| Formula | Space group | Case | Functional | Remark | Result | experimental value |
|---|---|---|---|---|---|---|
| MoOs₃ | #59 | biaxially strained by +0.75% in the (100) plane | PBEsol | - | average DOS within approximately ±0.2 eV of the Fermi level 0.766 states/eV per atom; ΔE vs. the undeformed cell 3.786 meV atom⁻¹; avg. in-plane stress (+ = tension) 5.550 GPa | - |
| ordered Sc₀.₇₅Al₀.₂₅N | #10 | - | LDA | doubtful: it includes the strain energy of another functional's geometry | total-energy difference E − E(ordered P21/m) 22.19 meV atom⁻¹ | - |
| Pd2InSn | Pmmm | - | TPSS | - | average DOS within approximately ±0.4 eV of the Fermi level 0.411 states/eV per atom | - |
| TaVAl₆ | #65 | biaxially strained by +1% in the (010) plane | r2SCAN | - | cell parameter a 5.418 Å; unit-cell parameter b 16.03 Å; unit-cell parameter c 8.464 Å; mass per unit volume 5.335 g/cm^3; average nearest-neighbor distance 2.663 Å; shortest V nearest-neighbour distance 2.621 Å | - |
| NaSrSbCl₆ | #149 | - | HSE06 | - | V/N 30 Å3/atom | - |
| ZrFe₂In | #123 | - | r2SCAN | doubtful: it relaxed to a cell whose proportions differ from the given one's by over 8% | wavenumber of the lowest-lying optical phonon at the Brillouin zone centre (negative if imaginary) 103.9 cm⁻¹ | - |
| Ta₂CrGe₃C₆ | #156 | - | r2SCAN | - | elastic constant C13 91.87 GPa; elastic constant C33 343.4 GPa; elastic constant C44 60.19 GPa; maximum site-projected spin moment 2.126 μ_B; Poisson's ratio νH in the Hill approximation 0.279; polycrystalline longitudinal sound velocity 6.313 km/s | - |
| KRuBi₂O₆ | #146 | - | r2SCAN | doubtful: it includes the strain energy of another functional's geometry | formation enthalpy -1.3 eV per atom | - |
| CoAg₂Sb₈ | #2 | at the lattice parameters of CoNi₂Sb₈ | LDA | - | average DOS within approximately ±0.4 eV of the Fermi level 0.433 states/eV per atom | - |
| Cu2GeS3 | Cm | Cm order | vdW-DF-C09 | - | calculated band gap Eg 0.0 eV | Cu2GeS3 (Cc): band gap 1.59 eV (exciton photoluminescence) |
| TaMoSi₃C₅ | #160 | - | r2SCAN | - | average DOS within approximately ±0.2 eV of the Fermi level 0.348 states/eV per atom | - |
| AuSb₂ | #225 | - | r2SCAN+D4 | without LO-TO splitting | maximum zone-center phonon frequency (no LO-TO splitting) 99 cm⁻¹ | - |